DFT results

According to r²SCAN+U, KV8O20 [Pmm2] has a mean atomic volume of 14 Å3/atom.

At the r2SCAN meta-GGA level, trigonal Sn₂GeAs₂ [P3̄m1] shows a mean atomic volume of 29 Å3/atom.

According to r2SCAN meta-GGA, RbMn2Bi2 [I4/mmm] has a mean atomic volume of 31 Å3/atom.

According to DFT (PBE), La2RhAsTe [P63/mmc] has a mean atomic volume of 27 Å3/atom.

At the r2SCAN meta-GGA level, monoclinic Co₂Cs₃O₅ [C2/m] shows a mean atomic volume of 20 Å3/atom.

According to r2SCAN meta-GGA, V4FeGe3 [I4/mcm] has a mean atomic volume of 14 Å3/atom.

According to r²SCAN+D4, tetragonal PN₄H₈I [P4/nbm] has a mean atomic volume of 12 Å3/atom. In the lab, PN4H8I (P4/nbm) shows a volume of 12.34 Å³/atom (diffraction).

At the r2SCAN meta-GGA level, triclinic FeMn₅Y₃ [P1] shows a mean atomic volume of 20 Å3/atom.

According to r2SCAN meta-GGA, orthorhombic Ta₂Hf₄O₁₃ [Ima2] has a mean atomic volume of 11 Å3/atom.

At the DFT (PBE) level, orthorhombic ScCoC₂H [Amm2] shows a mean atomic volume of 9 Å3/atom.

At the r2SCAN meta-GGA level, monoclinic VLi₄O₄F [Cc] shows a mean atomic volume of 10 Å3/atom.

According to r2SCAN meta-GGA, tetragonal Fe₄Li₄N₅ [I4̄m2] has a mean atomic volume of 10 Å3/atom.

According to r²SCAN+D4, triclinic NH₄HPCl₃ [P1̄] has a mean atomic volume of 15 Å3/atom.

According to r²SCAN+rVV10, chalcopyrite GaAgS₂ has a mean atomic volume of 21 Å3/atom. In the lab, it shows a volume of 21.30 Å³/atom (diffraction).

At the r²SCAN+rVV10 level, Tl2MgO2 [P-3m1] shows a mean atomic volume of 16 Å3/atom.

At the r2SCAN meta-GGA level, rhombohedral Fe₂SrBaO₆ [R3̄m] shows a mean atomic volume of 12 Å3/atom.

According to r2SCAN meta-GGA, hexagonal ZnK₂Ge₃ [P6/mmm] (NM calculation) has a mean atomic volume of 28 Å3/atom.

At the r2SCAN meta-GGA level, orthorhombic WLaC₂ [Pnma] shows a mean atomic volume of 15 Å3/atom.

At the HSE06 hybrid DFT level, α-Ta₂SrO₆ shows a mean atomic volume of 13 Å3/atom. In experiments on it, the volume is 13.12 Å³/atom (diffraction).

According to DFT (PBE), D019 Ir₃Mo has a mean atomic volume of 15 Å3/atom. Measurements on Ir3Mo (P63/mmc) find a volume of 14.29 Å³/atom (diffraction).

According to r2SCAN meta-GGA, tetragonal AlGaTe₂ [I4/mcm] has a mean atomic volume of 29 Å3/atom.

At the r²SCAN+rVV10 level, monoclinic BiTlI₄ [P2/c] shows a mean atomic volume of 43 Å3/atom.

According to r2SCAN meta-GGA, orthorhombic AuCu₂LaBa₂O₇ [Pmmm] has a mean atomic volume of 14 Å3/atom.

According to r2SCAN meta-GGA, Ni20Si3B6 [Fm-3m] has a mean atomic volume of 9 Å3/atom.

At the HSEsol level, tetragonal Zn₃CdTe₄ [I4̄2m] shows a mean atomic volume of 29 Å3/atom.

According to r2SCAN meta-GGA, orthorhombic In₇Ni₁₄Co [Amm2] has a mean atomic volume of 14 Å3/atom.

At the r²SCAN+rVV10 level, LiCrTe2 [P-3m1] shows a mean atomic volume of 23 Å3/atom.

At the r2SCAN meta-GGA level, rhombohedral Fe₃Cu₅S₇ [R3] shows a mean atomic volume of 17 Å3/atom.

According to r²SCAN+rVV10, trigonal Zr₂HfO₅Te [P3̄m1] has a mean atomic volume of 14 Å3/atom.

At the PBE0 level, cubic KBrF₆ [Fm3̄m] shows a mean atomic volume of 23 Å3/atom.

According to r2SCAN meta-GGA, cubic PbCaSr [F4̄3m] has a mean atomic volume of 40 Å3/atom. Experimentally, PbCaSr (Pnma) has a volume of 35.84 Å³/atom (diffraction).

According to DFT (PBE), trigonal CrKF₃ [P3₁21] has a mean atomic volume of 15 Å3/atom. When CrKF3 (I4/mcm) is measured, the volume is 14.69 Å³/atom (diffraction).